Computed values

RuZrGe2Si2 (C2, #5) by DFT (PBEsol) → volume 15.1 Å³ per atom
Pb2W (P6222, #180) by PET-MAD-S 1.6 (machine-learned potential) → volume 22.2 Å³ per atom
c-BN, at a pressure of 3 GPa by MS2 → volume 5.8 Å³ per atom [experiment: BN (F-43m) at ambient pressure: volume 5.91 Å³/atom (diffraction)]
CoSb2O4 (P42/mbc) by PET-OMat-S (machine-learned potential) → volume 16.0 Å³ per atom
In (Im-3m) by LAK → volume 29.5 Å³ per atom [experiment: In (I4/mmm): volume 26.14 Å³/atom (diffraction)]
Sn2Si4C5Ge (Cm, #8) by r2SCAN meta-GGA → volume 13.6 Å³ per atom
InAlPSb (P3m1), -3% biaxial strain in the (11-20) plane by DFT (PBE) → volume 27.0 Å³ per atom
face-centered cubic K by r2SCAN+D4 → volume 75.5 Å³ per atom [experiment: K (Im-3m): volume 72.23 Å³/atom (78 K, diffraction)]